LDA run on BaAuSn (P-6m2) finished: volume per atom = 28.3 A^3/atom
r²SCAN+rVV10 run on NiRhF6 (R-3), on the lattice of ZnRhF6 finished: total magnetic moment per atom = 0.38 μB/atom
PBEsol run on MgGeN2 (R3m) finished: calculated band gap = 0.21 eV [experiment: MgGeN2 (Pna21): band gap = 4.28 eV (film, optical transmittance)]
PET-OMAD-S (machine-learned potential) run on In4AlSb5 (R3m) finished: G_VRH = 21.60 GPa, modulus of elasticity (Hill average) = 55.34 GPa, elastic stiffness coefficient c11 = 72.74 GPa, elastic stiffness coefficient c12 = 25.07 GPa, elastic stiffness coefficient c13 = 24.73 GPa, elastic stiffness coefficient c33 = 85.65 GPa